Computed values

DFT-HSE06 gives rhombohedral GaS (space group R-3m) an ε_inf of 5.68, an optical refractive index of 2.38, an optical birefringence of 0.305, a sub-bandgap reflectance of 0.167 and a clamped-ion polarisability of 6.29 Å³ per formula unit. When GaS (P63/mmc) is measured, the electronic permittivity is 7.2 (in the basal plane, at 295 K, by far-infrared transmission, on a single crystal) and the refractive index is 2.715 (at 633 nm).